Computed values

rVV10 predicts that Ti$_{2}$MoSe$_{2}$Te$_{4}$ (P3m1, #156) has a volume of 26.3 Å³/atom. PBEsol gives Hf$_{2}$Co (I4/mcm, #140) a volume of 17.3 Å³/atom. PET-MAD-S 1.6 (machine-learned potential) predicts that Zn$_{4}$Sn$_{3}$SiP$_{8}$ (C2, #5) (+1.2% biaxial strain in the (001) plane) has a volume of 22.1 Å³/atom. PBEsol gives Nb$_{5}$Cd$_{2}$ (I4/mmm, #139) a volume of 18.3 Å³/atom. HSE06 predicts that niobium subcarbide (P$\bar{3}$m1, #164) (+1.5% biaxial strain in the (10-10) plane) has a volume of 14.1 Å³/atom. vdW-DF-C09 gives 3C-barium ruthenate (remark: doubtful) a volume of 12.7 Å³/atom. Experiment gives BaRuO3 (R-3m) a volume of 13.78 Å³/atom (diffraction). LDA predicts that Mg$_{2}$NiS$_{4}$ (Imma, #74) has a volume of 18.2 Å³/atom. r2SCAN gives SrCo$_{2}$B$_{2}$ (Fddd, #70) a volume of 12.8 Å³/atom. HSE06 predicts that Sc$_{2}$CuGe$_{3}$ (P$\bar{6}$m2, #187) has a volume of 17.3 Å³/atom. r2SCAN predicts that MgCuZn$_{2}$O$_{4}$ (I$\bar{4}$2m, #121) has a volume of 11.8 Å³/atom. HSEsol+SOC gives Nb2TaVGe2 (Immm) a volume of 15.8 Å³/atom. MACE-MPA-0 (machine-learned potential) gives Sc$_{2}$VAsO$_{8}$ (I$\bar{4}$, #82) (+2% uniaxial strain along [001]) a volume of 10.9 Å³/atom. r2SCAN+rVV10 predicts that cadmium manganite (Imma, #74) has a volume of 11.6 Å³/atom. LDA gives silver gallium telluride (I$\bar{4}$2d, #122) a volume of 29.4 Å³/atom. When it is measured, the volume is 29.51 Å³/atom (diffraction). r2SCAN gives MAX-phase Ti$_{2}$AlN (+1.6% uniaxial strain along [0001]) a volume of 13.2 Å³/atom. PBEsol gives In$_{3}$AlP$_{4}$ (R$\bar{3}$m, #166) (-1.5% uniaxial strain along [0001]) a volume of 19.1 Å³/atom. rev-vdW-DF2 predicts that Li$_{2}$Al$_{2}$Se$_{3}$Te (Pm, #6) has a volume of 22.7 Å³/atom. r2SCAN gives InAl$_{5}$P$_{6}$ (C222, #21) a volume of 21.2 Å³/atom. BLYP gives BaBi$_{2}$ (Cmcm, #63) a volume of 41.7 Å³/atom. r2SCAN gives Ni$_{2}$GeSi (P4/nmm, #129) (-3% biaxial strain in the (001) plane) a volume of 11.7 Å³/atom. MACE-MPA-0 (machine-learned potential) predicts that Ca4Zr4O11 (Amm2) has a volume of 14.4 Å³/atom. r2SCAN predicts that Mn$_{4}$NiC$_{2}$As (P$\bar{6}$m2, #187) (+0.8% biaxial strain in the (11-20) plane) (remark: doubtful) has a volume of 11.2 Å³/atom. r2SCAN predicts that BaGa$_{2}$GeO$_{6}$ (R3, #146) (R3 order with 33% unlike pairs) has a volume of 14.3 Å³/atom. optPBE-vdW gives Np$_{2}$Rh$_{2}$Al (P4/mbm, #127) a volume of 20.0 Å³/atom. HISS predicts that NiSi (C2/m) has a volume of 11.6 Å³/atom. When NiSi (Pnma) is measured, the volume is 12.10 Å³/atom (diffraction). r2SCAN predicts that MgZnHfO$_{4}$ (Cm, #8) has a volume of 12.8 Å³/atom. PET-OMat-S (machine-learned potential) predicts that Ta$_{2}$MoOs (Fm$\bar{3}$m, #225) (+1.5% biaxial strain in the (111) plane) has a volume of 16.7 Å³/atom. optB88-vdW gives C$_{23}$H$_{25}$NO$_{4}$ (P$\bar{1}$, #2) (remark: doubtful: the cell isn't fully relaxed) a volume of 9.0 Å³/atom. As measured, it has a volume of 9.66 Å³/atom (173 K, diffraction). PBEsol gives MgHg$_{3}$S$_{2}$Se$_{2}$ (R3m, #160) a volume of 26.5 Å³/atom. PBEsol gives RbLiIrCl$_{6}$ (P$\bar{3}$1m, #162) a volume of 25.6 Å³/atom. LDA predicts that Zn$_{5}$HgSe$_{3}$Te$_{3}$ (P3m1, #156) has a volume of 25.3 Å³/atom. HSE06 predicts that Zr3AlO (Cmcm) (+1% biaxial strain in the (001) plane) has a volume of 17.3 Å³/atom.